| crystal | symmetry | case | theory | remark | result | experiment |
|---|---|---|---|---|---|---|
| (10-10)-oriented trigonal Ti6Pb2O surface | P-3m1, No. 164 | 20.6 Å thick layer | r2SCAN+rVV10 | - | density of electronic states g(E) within roughly 0.2 eV on either side of the Fermi level 0.950 states/eV per atom | - |
| (100)-oriented tetragonal SrAuZn2Sn surface | I4mm, No. 107 | 8.9 Å thick layer | r²SCAN | - | average nearest-neighbor distance 2.716 Å; height difference between the highest and lowest nuclei in the film 6.703 Å; minimum interatomic distance 2.553 Å | - |
| Bi4SnSiO10 | Cm | - | r²SCAN | - | harmonic mean of the directional hole effective masses 1.492 m_e | - |
| HfZr2 | P6/mmm | (10-10) surface, 4.3 Å film | HSE06 | - | computed energy gap 0.00 eV | bulk HfZr2 (phase not stated): band gap 0 eV (a metal, no gap) |
| orthorhombic Ga2AlSb3 | Cmc21, No. 36 | - | r²SCAN | - | V/N 29.0 Å³/atom | - |
| LaRuNiAs2 | P4/nmm | (100) surface, 8.5 Å film | BEEF-vdW | - | E_vac − E_F 4.19 eV | - |
| rhombohedral Ba2AgCu | R3m, No. 160 | neutral vacancy on the copper sublattice (V(Cu)), vs. pure elements, 28 atoms/cell | HSE06 | doubtful: it includes the strain energy of another functional's geometry | defect formation energy 0.35 eV | - |
| (110)-oriented tetragonal Sc5Ag4In surface | P4/mmm, No. 123 | 4.8 Å thick layer | HSE06 | doubtful: it includes the strain energy of another functional's geometry | surface formation energy 1.19 J m-2 | - |
| rhombohedral Y3Pd2 | R-3, No. 148 | zirconium on the yttrium site (Zr(Y)) (10-fold site), sublattice concentration 1/18 | SG4 | - | density of electronic states g(E) within roughly 0.4 eV on either side of the Fermi level 1.037 states/eV per atom | - |
| CsCl-type IrAl | - | palladium on the iridium site (Pd(Ir)), sublattice concentration 1/16 | HSE12 | - | density of electronic states g(E) within roughly 0.4 eV on either side of the Fermi level 0.198 states/eV per atom | - |
| Zr3N2 | R3m | (11-20) surface, 4.8 Å film | LDA | - | computed energy gap 0.00 eV | - |
| InGa2AlP4 | I-4 | neutral In-on-Ga antisite (site 1 of 2), 40-atom cell, from the pure elements | PBEsol | - | defect formation energy 0.56 eV | - |
| AgCuAl4 | P3m1 | (11-20) surface, 7.1 Å film | EAM (force field) | - | surface formation energy 1.15 J m-2 | - |
| Ga4P2AsSb | P-4m2 | - | HSE06 | - | computed largest energy gap near the Fermi level 1.249 eV; computed HOMO-LUMO gap 1.249 eV | - |
| rhombohedral Zn7S4Te3 | R3m, No. 160 | neutral copper interstitial (Cu(i)), 42-atom host supercell | r²SCAN | doubtful: the moment doesn't fit the electron count, so bands are partly filled on this k-mesh | cell spin magnetic moment 0.750 μB; maximum local spin moment 0.102 μB | - |
| Ag3Sb | P63/mmc | - | PBEsol | - | heat of formation 0.01 eV/atom | Ag3Sb (Pmm2): formation enthalpy -0.5199 kJ/mol, or -0.001347 eV/atom (powder, EMF) |
| monoclinic TiAu9 | C2/m, No. 12 | - | LDA | - | density of electronic states g(E) within roughly 0.4 eV on either side of the Fermi level 0.462 states/eV per atom | - |
| ScBi3Sb2Te9 | P3m1 | neutral Sb-on-Bi antisite (site 3 of 3), 45-atom cell | r2SCAN+D3(BJ) | - | average nearest-neighbor outward relaxation at the defect site -0.045 Å; largest displacement of a host atom 0.071 Å | - |
| orthorhombic La4Pt2Pd2AsP3 | Imm2, No. 44 | - | r²SCAN | - | average nearest-neighbor distance around As (CN = 3) 2.541 Å | - |
| CaSb | P-62m | neutral Ca interstitial, 36-atom cell, Sb-rich | TM | doubtful: it includes the strain energy of another functional's geometry | defect formation energy 0.83 eV | - |
| (100)-oriented tetragonal Sc2CuGa2 surface | P4/mbm, No. 127 | 9.7 Å thick layer | HSE06 | - | computed energy gap 0.00 eV | - |
| monoclinic MgAl2GeO6 | C2/c, No. 15 | indium on the magnesium site (In(Mg)), sublattice concentration 1/4 | TM | - | cell spin magnetic moment 0.926 μB; maximum local spin moment 0.381 μB | - |
| PtZn7Ag | Fmm2 | - | HSE06 | - | computed energy gap 0.00 eV | - |
| (110)-oriented tetragonal TaMo surface | I4/mmm, No. 139 | 14.4 Å thick layer | BEEF-vdW | - | E_vac − E_F 4.24 eV | - |
| rhombohedral Mn2AuC | R-3m, No. 166 | - | PET-OMat-S (machine-learned potential) | - | heat of formation -0.07 eV/atom | - |
| hexagonal Mg2Ni3In3 | P63/mcm, No. 193 | neutral hydrogen interstitial (H(i)), 32-atom host supercell | r²SCAN | - | largest displacement of a host atom 0.223 Å | - |
| Gd3CI3 | P21/m | Zr substituting for Gd (3-fold site), 1 in 12 | HISS | - | cell spin magnetic moment 80.21 μB; maximum local spin moment 7.154 μB | - |
| BaAgBiS3 | P21/m | (100) surface, 8.2 Å film | GW (G0W0 from r2SCAN) | - | computed energy gap 1.55 eV | - |
| SnSb3Te6 | - | sheet | r²SCAN | - | E_vac − E_F 4.92 eV | - |
| NiAs-type magnesium telluride | - | yttrium on the magnesium site (Y(Mg)), sublattice concentration 1/18 | MACE-MPA-0 (machine-learned potential) | - | ΔE_sub -1.61 eV | - |
| tetragonal MgRh2Si | P4/mmm, No. 123 | zinc on the magnesium site (Zn(Mg)), sublattice concentration 1/8 | WC | - | density of electronic states g(E) within roughly 0.4 eV on either side of the Fermi level 0.343 states/eV per atom | - |
| 1T-platinum diselenide | - | tin on the platinum site (Sn(Pt)), sublattice concentration 1/9 | HSE12s | - | density of electronic states g(E) within roughly 0.4 eV on either side of the Fermi level 0.042 states/eV per atom | - |